DFT results

r²SCAN+U+rVV10 predicts that InVI3 (R3c) has a largest atomic moment of 2.70 μB, a magnetisation of 0.00 T and a lead of parallel spins over the best other order of -7 meV per magnetic atom. r²SCAN+rVV10 predicts that Rb2CrCl4F2 (I4/mmm) has a largest atomic moment of 1.61 μB and a magnetisation of 0.00 T. r²SCAN predicts that CsSrCrUO6 (F-43m) has a largest atomic moment of 2.41 μB, a magnetisation of 0.00 T and a lead of parallel spins over the best other order of -6 meV per magnetic atom. r²SCAN+U predicts that Na3Ni3SnO8 (C2/m) (remark: the magnetic order is undecided) has a largest atomic moment of 1.03 μB, a magnetisation of 0.07 T and a lead of parallel spins over the best other order of -3 meV per magnetic atom. r²SCAN+rVV10 gives Mn3Rh4Bi (R-3m) a largest atomic moment of 3.99 μB, a magnetisation of 1.36 T, a size of the spin polarisation at Fermi level of 77 % and a lead of parallel spins over the best other order of 38 meV per magnetic atom. r²SCAN predicts that BaLaCu2O5 (P4/mmm) has a largest atomic moment of 0.27 μB, a magnetisation of 0.00 T, a size of the spin polarisation at Fermi level of 0.0 % and a lead of parallel spins over the best other order of -2 meV per magnetic atom. r²SCAN+U predicts that FeF3 (iron trifluoride) (R3) has a largest atomic moment of 4.09 μB, a magnetisation of 0.00 T and a lead of parallel spins over the best other order of -129 meV per magnetic atom. Experimentally, FeF3 (R-3c) has a saturation magnetisation of 0.004 T (300 K, weak ferromagnetic moment). Experimentally, FeF3 (pyrochlore, Fd-3m) has an ordered moment of 3.32 μB (for Fe, neutron diffraction). r²SCAN+rVV10 gives NiMnO3 (R3c) a largest atomic moment of 2.43 μB, a magnetisation of 0.25 T and a lead of parallel spins over the best other order of -72 meV per magnetic atom. Experimentally, NiMnO3 (R-3) has an ordered moment of 2.2 μB (for Mn, neutron diffraction). Experimentally, NiMnO3 (ilmenite, R-3) has a saturation magnetisation of 0.126 T (298 K). r²SCAN predicts that NiCo2SbO6 (R3) has a largest atomic moment of 2.49 μB, a magnetisation of 0.11 T and a lead of parallel spins over the best other order of -9 meV per magnetic atom. r²SCAN+U predicts that Sr2FeRuO6 (C2/m) has a largest atomic moment of 3.92 μB, a magnetisation of 0.00 T and a lead of parallel spins over the best other order of -68 meV per magnetic atom. r²SCAN gives PrNi4Cd (F-43m) (remark: 4f moments left out) a largest atomic moment of 0.26 μB, a magnetisation of 0.11 T, a size of the spin polarisation at Fermi level of 44 % and a lead of parallel spins over the best other order of 9 meV per magnetic atom. r²SCAN+U gives Be3MnO5 (P31m) a largest atomic moment of 2.55 μB. r²SCAN+U gives FeMoO3 (P-1) a largest atomic moment of 3.38 μB, a magnetisation of 0.00 T and a lead of parallel spins over the best other order of -71 meV per magnetic atom. r²SCAN predicts that C14 Mo2Co3Si has a largest atomic moment of 0.72 μB, a magnetisation of 0.11 T, a size of the spin polarisation at Fermi level of 19 % and a lead of parallel spins over the best other order of -2 meV per magnetic atom. r²SCAN+U predicts that Fe2Mo2O5F3 (Amm2) has a largest atomic moment of 3.35 μB, a magnetisation of 0.00 T and a lead of parallel spins over the best other order of -31 meV per magnetic atom. r²SCAN+U+rVV10 predicts that LiMnO2 (lithium manganese dioxide) (P21) has a largest atomic moment of 3.29 μB, a magnetisation of 0.00 T and a lead of parallel spins over the best other order of -63 meV per magnetic atom. In the lab, LiMnO2 (Pmmn) shows an ordered moment of 3.69 μB (for Mn, at 11 K, by neutron diffraction, on a powder).